{"formula": "ordered Cd0.5Zn0.5Pd", "sg": "No. 225", "xc": "MACE-MPA-0 (machine-learned potential)", "single-crystal elastic constant C11 [GPa]": 110.4, "single-crystal elastic constant C12 [GPa]": 113.3, "single-crystal elastic constant C44 [GPa]": 49.95}
{"formula": "Pt3Te2", "sg": "No. 155", "case": "+0.75% biaxial strain in the (11-20) plane", "xc": "PBEsol", "mean density of states in a window of roughly ±0.2 eV centred on EF [states/eV per atom]": 0.313, "ΔE vs. the undeformed cell [meV per atom]": 1.158, "mean biaxial stress (tension positive) [GPa]": 1.212}
{"formula": "Ag7In", "sg": "No. 69", "xc": "rev-vdW-DF2", "mean density of states in a window of roughly ±0.2 eV centred on EF [states/eV per atom]": 0.283}
{"formula": "MoCoSi", "sg": "No. 62", "xc": "PET-OMat-S (machine-learned potential)", "remark": "without LO-TO splitting", "maximum zone-center phonon frequency (no LO-TO splitting) [cm-1]": 428}
{"formula": "Ti2AlN MAX phase", "xc": "rSCAN", "mean density of states in a window of roughly ±0.2 eV centred on EF [states/eV per atom]": 0.452}
{"formula": "C12H12Cl4N2Ni", "sg": "P-1", "xc": "HSE06+D3(BJ)", "calculated min. direct gap [eV]": 2.336}
{"formula": "Sn2BiSbS5", "sg": "Cmc21", "xc": "PBEsol", "calculated min. direct gap [eV]": 0.335}
{"formula": "Ta2OsIr2NiZn2", "sg": "No. 21", "case": "at 15 GPa", "xc": "r2SCAN", "cell volume per atom [Å³ per atom]": 13.8}
{"formula": "SrNi2Ga2", "sg": "P4/nmm", "xc": "MACE-MPA-0 (machine-learned potential)", "Debye temperature derived from elastic moduli [K]": 248.8}
{"formula": "SrLa2Te2F4", "sg": "I4/mmm", "xc": "PBEsol+D3", "electron band mass [mₑ]": 0.47}
{"formula": "Ca4Au4Si3Ge", "sg": "R3", "xc": "PBEsol", "cell volume per atom [Å³ per atom]": 22.3}
{"formula": "TaNbVWTe8", "sg": "No. 8", "case": "+4.5% biaxial strain in the (100) plane, other dimensions held", "xc": "r2SCAN+rVV10", "remark": "doubtful", "magnetic moment per atom [μB/atom]": 0.21}
{"formula": "Pt3B2", "sg": "No. 74", "xc": "PET-OMat-S (machine-learned potential)", "cell volume per atom [Å³ per atom]": 12.8}
{"formula": "In2Pb3S3Te3", "sg": "No. 160", "xc": "r2SCAN+rVV10", "mean density of states in a window of roughly ±0.4 eV centred on EF [states/eV per atom]": 0.257}
{"formula": "Ba2NiPtRu2Ge4", "sg": "No. 115", "case": "+2.25% biaxial strain in the (001) plane", "xc": "PBEsol", "mean density of states in a window of roughly ±0.2 eV centred on EF [states/eV per atom]": 0.502, "mean biaxial stress (tension positive) [GPa]": 2.312}
{"formula": "CrMoPt6", "sg": "No. 187", "xc": "HISS", "remark": "doubtful: the cells may be in different spin or electronic states, so their differences needn't come from the stated change", "mean density of states in a window of roughly ±0.2 eV centred on EF [states/eV per atom]": 0.434}
{"formula": "Ti2W2CoPt3Si8", "sg": "C2/m", "xc": "r2SCAN", "mean density of states in a window of roughly ±0.4 eV centred on EF [states/eV per atom]": 0.425}
{"formula": "SrHfPb2O6", "sg": "P4mm", "xc": "TASK", "remark": "doubtful", "mh* (harmonic average over directions) [mₑ]": 0.974}
{"formula": "ordered Sn3.5Ge2.5C", "sg": "No. 8", "xc": "PET-MAD-S 1.6 (machine-learned potential)", "E_form [eV/atom]": 0.40}
{"formula": "TiMo15", "sg": "Pm-3m", "xc": "r2SCAN+SOC", "cell volume per atom [Å³ per atom]": 15.6}
{"formula": "AlSbSe4", "sg": "P2/m", "xc": "RPA@r2SCAN", "remark": "doubtful: it includes the strain energy of another functional's geometry", "E_form [eV/atom]": -0.46}
{"formula": "InS (indium monosulfide)", "sg": "No. 58", "case": "+1.5% uniaxial strain along [100]", "xc": "HSE06", "a-axis lattice constant [Å]": 4.954, "b-axis lattice constant [Å]": 10.53, "lattice constant c [Å]": 3.948, "theoretical density [g cm⁻³]": 4.739, "average nearest-neighbor distance ⟨dNN⟩ [Å]": 2.517, "shortest In nearest-neighbour distance [Å]": 2.517, "expt.": "InS (Pnnm): a = 4.443, b = 10.642, c = 3.94 Å (diffraction, on the paper's own axes); unstrained InS (Pnnm): density = 5.18 g/cm³"}
{"formula": "Li7VO6", "sg": "R3", "xc": "PBEsol", "remark": "doubtful", "electron band mass [mₑ]": 2.12}
{"formula": "ZrAl3-type Pd3In", "sg": "No. 139", "case": "-1.5% biaxial strain in the (110) plane", "xc": "r2SCAN", "cell volume per atom [Å³ per atom]": 15.9}
{"formula": "W4Mo3", "sg": "No. 166", "case": "+2.4% biaxial strain in the (0001) plane", "xc": "HSE06", "calculated electronic band gap [eV]": 0.00}
{"formula": "Li3BiSe4", "sg": "No. 139", "xc": "PET-MAD-S 1.6 (machine-learned potential)", "cell volume per atom [Å³ per atom]": 21.9}
{"formula": "Pb2CdSSe2", "sg": "No. 107", "xc": "r2SCAN", "cell volume per atom [Å³ per atom]": 26.6}
{"formula": "MgCu2SiSe4", "sg": "No. 121", "xc": "PBEsol", "single-crystal elastic constant C13 [GPa]": 56.62, "single-crystal elastic constant C33 [GPa]": 82.35, "single-crystal elastic constant C44 [GPa]": 32.67, "Poisson's ratio (Voigt–Reuss–Hill average)": 0.343, "polycrystalline P-wave velocity [km/s]": 4.582, "polycrystalline shear wave velocity [km/s]": 2.239}
{"formula": "CdSb2", "sg": "No. 164", "xc": "LDA", "mean density of states in a window of roughly ±0.2 eV centred on EF [states/eV per atom]": 0.419, "avg. Fermi velocity vF [10⁵ m/s]": 8.368}
{"formula": "gamma-germanium(IV) nitride", "sg": "No. 227", "case": "-2.4% biaxial strain in the (110) plane, other dimensions held", "xc": "HSE06", "calculated electronic band gap [eV]": 3.42}
{"formula": "In4NSb3", "sg": "No. 23", "case": "at 8 GPa", "xc": "MS-PBEl", "remark": "doubtful: the k-mesh, or the interpolation on it, may be too coarse", "mean density of states in a window of roughly ±0.2 eV centred on EF [states/eV per atom]": 0.441}
{"formula": "C6H6INO", "sg": "No. 4", "case": "at 1 GPa", "xc": "GAM", "calculated min. direct gap [eV]": 3.294}